Co2PdPtNi2 (P3m1) (1/1 SL) was studied in DFT-LDA (remark: doubtful: it includes the strain energy of another functional's geometry), where its energy of formation equals 0.08 eV per atom. Within DFT (PBE), TaNbCN (P3m1) (2 + 2 superlattice) is found to have an energy of formation of -0.94 eV per atom. Within PET-MAD-S 1.6 (machine-learned potential), BaFCl (P4/nmm) is found to have an energy of formation of -3.67 eV per atom. CsRbSn2Br6 (P4/mmm) (2/2 SL) was studied in DFT (PBE), where its density equals 3.795 g/cm³, its mean distance to the nearest neighbour equals 3.178 Å, its lattice constant a equals 5.892 Å, its lattice constant c equals 23.57 Å, its mean distance from Cs to its 12 nearest neighbours equals 4.191 Å and its mean distance from Rb to its 12 nearest neighbours equals 4.143 Å. Within DFT (PBEsol), SnSb (P6/mmm) (2/2 SL) is found to have a volume of 27.4 Å³ per atom. In experiments on SnSb (Fm-3m), the volume is 28.79 Å³/atom (diffraction). LaThAg4 (P6/mmm) (1 + 1 superlattice) was studied in AM05, where its energy of formation equals -0.20 eV per atom. Within revPBE, TaVN2 (Imm2) (remark: doubtful: it includes the strain energy of another functional's geometry) is found to have an energy of formation of -1.00 eV per atom. Within PW91, a freestanding sheet of WS2 is found to have an electron affinity of 3.80 eV.